Computed values

Crystal & Space group & Case & Method & Remark & Result & experiment \\
\hline
SnPbSSe & - & 2D sheet, +2.25% in-plane biaxial strain & DFT-PBE & - & conduction-band effective mass 0.15 mₑ & - \\
Bi2Te2Se & - & sheet, -1% biaxial strain in its plane & HSE06@PBE & - & theoretical E$_g$ (direct) 1.728 eV & - \\
HfTi2GeO8 & Pmm2 & - & MACE-MPA-0 (machine-learned potential) & - & cell volume per atom 12.2 Å³/atom & - \\
nickel & #191 & - & MEAM (force field) & - & cell volume per atom 11.1 Å³/atom & Ni (Fm-3m): volume = 10.94 Å³/atom (293 K, diffraction) \\
YInN2 & P3m1 & - & hybrid DFT (HSE06) & doubtful: it includes the strain energy of another functional's geometry & energy relative to the P$\bar{3}$m1 ordering -10.31 meV/atom & - \\
ordered Hf$_{0.5}$Zr$_{0.5}$ & #187 & - & DFT-PBE & doubtful: it includes the strain energy of another functional's geometry & formation enthalpy 0.01 eV/atom & - \\
forsterite (magnesium orthosilicate) & #62 & -0.75% [100] uniaxial strain & rigid-ion Morse (force field) & - & energy relative to the unstrained structure 0.267 meV/atom; axial stress under uniaxial loading (tensile positive) -1.107 GPa & - \\
MnPtNi$_2$ & #166 & - & DFT (r2SCAN) & not the ground state & electronic density of states near the Fermi level (within about 0.2 eV) 0.812 states/eV per atom; mean magnitude of the group velocity on the Fermi surface 3.694 10⁵ m/s; spin polarisation in the vicinity of the Fermi level -57.42 %; largest on-site spin moment 3.534 μB & - \\
Sr2SnNbO6 & P4/mmm & - & DFT-PBEsol & - & electronic density of states near the Fermi level (within about 0.2 eV) 0.283 states/eV per atom & - \\
BaGa$_2$H$_2$ & #164 & - & PW91 & - & electronic density of states near the Fermi level (within about 0.2 eV) 0.050 states/eV per atom & - \\
VW2Si6 & Fmmm & - & optB86b-vdW & - & formation enthalpy -0.35 eV/atom & - \\
Rb$_4$MnNi$_3$F$_{12}$ & #166 & - & PBE+U & - & length of lattice vector a 6.030 angstrom; cell parameter along the c axis 29.77 angstrom & - \\